Q: What does PET-MAD-S 1.6+D3(BJ) (machine-learned potential) give for In3Ga2AlP6 (P3m1) (+2.4% biaxial strain in the (0001) plane)?
A: The cell volume per atom is 23.5 Å³ per atom.

When ZnF2 (P42/mnm) is measured, the volume is 11.56 Å³/atom (diffraction).
Q: What does revPBE+D3(BJ) give for alpha-PbO2-type zinc difluoride?
A: The cell volume per atom is 11.9 Å³ per atom.

Q: What does DFT (PBE) give for InGaS3 (R-3, #148) (+1.5% uniaxial strain along [0001])?
A: The cell volume per atom is 20.9 Å³ per atom.

Q: What does r2SCAN+D3(BJ) give for sulphotsumoite (Bi3Te2S)?
A: The cell volume per atom is 32.2 Å³ per atom.